DFT results

B5P2AsBiSb (P1) was studied in GGA-PBEsol, where its reciprocal of the direction-averaged inverse hole effective mass equals 0.345 m_e, its shear modulus (VRH average) equals 113.8 GPa, its Young's modulus (Voigt–Reuss–Hill average) equals 264.4 GPa, its largest normal-mode wavenumber at the simulation cell's Brillouin-zone center equals 748.0 1/cm, its mixing energy relative to B5P2AsSb2 and B5P2AsBi2 in the P1 structure equals 0.261 meV/atom and its Voigt-Reuss-Hill Poisson ratio ν_VRH equals 0.161. AlSc2Ca2Se6 (C2/m) was studied in r2SCAN meta-GGA, where its avg. distance from Sc to its 6 NNs equals 2.734 angstrom and its avg. distance from Al to its 6 NNs equals 2.629 angstrom. Within r²SCAN+rVV10, the (001) Ni5Pt2Co2 surface (C2/m) (10.8 Å slab) is found to have a work function Φ of 5.09 eV. W substituting for Nb in NbV2Al (Fm-3m) (1 in 8) was studied in GGA-PBEsol (remark: doubtful), where its net spin magnetisation per cell equals 0.001 μ_B and its maximum spin magnetic moment on a single atom equals 1.324 μ_B. V2MgO4 (I41/amd) was studied in DFT-LDA, where its density of states N(E) averaged over approximately EF ± 0.4 eV equals 0.697 states/eV per atom and its maximum spin magnetic moment on a single atom equals 1.453 μ_B. As measured, V2MgO4 (I41/amd) has an ordered moment of 0.7 μB (for V, neutron diffraction). A neutral Mg vacancy (next to 1 Se and 3 Te) in ordered Mg0.4Zn0.6Se0.8Te0.2 (R3m) (40 atoms/cell) was studied in PBEsol+D3(BJ), where its computed electronic gap between occupied and empty levels equals 0.000 eV. the (010) thallium(III) selenide surface (C2/c) (9.4 Å slab) was studied in HSE06 hybrid DFT, where its E_vac − E_VBM equals 5.00 eV. Within r2SCAN meta-GGA, NaCuCd4In2S8 (Amm2) is found to have an average volume per atom of 24.6 A^3/atom. Within r2SCAN meta-GGA, Pb4Ir3CoNb4 (P-43m) is found to have a shear modulus (VRH average) of 60.07 GPa, a Young's modulus (Voigt–Reuss–Hill average) of 160.8 GPa, a mixing energy relative to NbIrPb and NbCoPb in the F-43m structure of 7.937 meV/atom, a Voigt-Reuss-Hill Poisson ratio ν_VRH of 0.338, a polycrystalline P-wave velocity of 4.416 km s⁻¹ and a polycrystalline transverse sound velocity of 2.182 km s⁻¹. The (100) surface of MnFe3Co (Imm2) (4.8 Å film) was studied in r2SCAN meta-GGA (remark: doubtful: the cells may differ in a second way, such as a distortion that only some of them made, so their differences needn't come from the stated change), where its density of states N(E) averaged over approximately EF ± 0.2 eV equals 0.780 states/eV per atom, its spin polarization near EF equals -45.36 % and its maximum spin magnetic moment on a single atom equals 3.876 μ_B. The neutral Ni self-interstitial in NiIrRa2O6 (Fm-3m) (30 atoms/cell) was studied in r²SCAN+rVV10, where its net spin magnetisation per cell equals 13 μ_B and its maximum spin magnetic moment on a single atom equals 1.736 μ_B. Within r2SCAN meta-GGA, the (11-20) SnPb2S2Se surface (P-3m1) (8.4 Å slab) is found to have an electron affinity of 3.30 eV. Within PET-MAD-S 1.6 (machine-learned potential), a neutral Si-on-Ga antisite (4-fold site) in Ba5Ga5Si (P-6m2) (33-atom cell, from the pure elements) is found to have a defect formation energy of 0.21 eV. Within r2SCAN meta-GGA, a neutral Al vacancy in In3AlSb4 (C2) (48-atom cell, from the pure elements) (remark: doubtful) is found to have a defect formation energy of 2.68 eV. Within mBEEF, B1 zirconium nitride is found to have a density of states N(E) averaged over approximately EF ± 0.4 eV of 0.322 states/eV per atom. Within HSE06 hybrid DFT, Ni substituting for Fe in Sr3TiFe2O9 (P-3m1) (1 in 6) is found to have a density of states N(E) averaged over approximately EF ± 0.4 eV of 0.068 states/eV per atom, a spin polarization near EF of 84.75 %, a net spin magnetisation per cell of 20 μ_B and a maximum spin magnetic moment on a single atom of 3.484 μ_B. A two-dimensional (2D) nanosheet of Ti2CF2 (P-3m1) (2 monolayers) was studied in rVV10, where its density of states N(E) averaged over approximately EF ± 0.2 eV equals 0.387 states/eV per atom. Within DFT-LDA, Ni substituting for Al in Pt3Al (I4/mcm) (12.5% Ni) is found to have a density of states N(E) averaged over approximately EF ± 0.4 eV of 0.780 states/eV per atom. Within r2SCAN meta-GGA, Sc6Ru3Ir2 (Immm) is found to have an incompressibility of 134 GPa. Within HSE03, the (110) surface of Sc4PdAg3 (P4/mmm) (11.8 Å film) (remark: doubtful: the k-mesh, or the interpolation on it, may be too coarse) is found to have a density of states N(E) averaged over approximately EF ± 0.2 eV of 0.699 states/eV per atom. Y2Sc5N7 (C2/m) was studied in PET-MAD-S 1.6 (machine-learned potential), where its average volume per atom equals 12.3 A^3/atom. the (11-20) ordered Mg0.25Cd0.5Zn0.25Se surface (P3m1) (10.5 Å slab) was studied in r²SCAN+D3(BJ), where its computed direct gap Eg,dir equals 2.194 eV. GaZn2BaP (I4mm) was studied in HSE06 hybrid DFT, where its density of states N(E) averaged over approximately EF ± 0.4 eV equals 0.142 states/eV per atom. Within HSE06 hybrid DFT, the (100) LaBa4O5 surface (I4) (12.8 Å slab) is found to have a density of states N(E) averaged over approximately EF ± 0.2 eV of 0.205 states/eV per atom.